BaMg2Si2O7 (C2/c): calculated and measured properties

Volume. Calculations give 13.08 Å³/atom with PBEsol, 13.15 Å³/atom with PET-MAD-S 1.6 (machine-learned potential), 13.31 Å³/atom with rigid-ion Morse (force field), 13.12 Å³/atom with PET-OMAD-S (machine-learned potential), 13.32 Å³/atom with HSE06, 13 Å³/atom with r2SCAN+D3(BJ)-ATM+SOC and 13.17 Å³/atom with r2SCAN. Measurements give 13.19 Å³/atom (diffraction).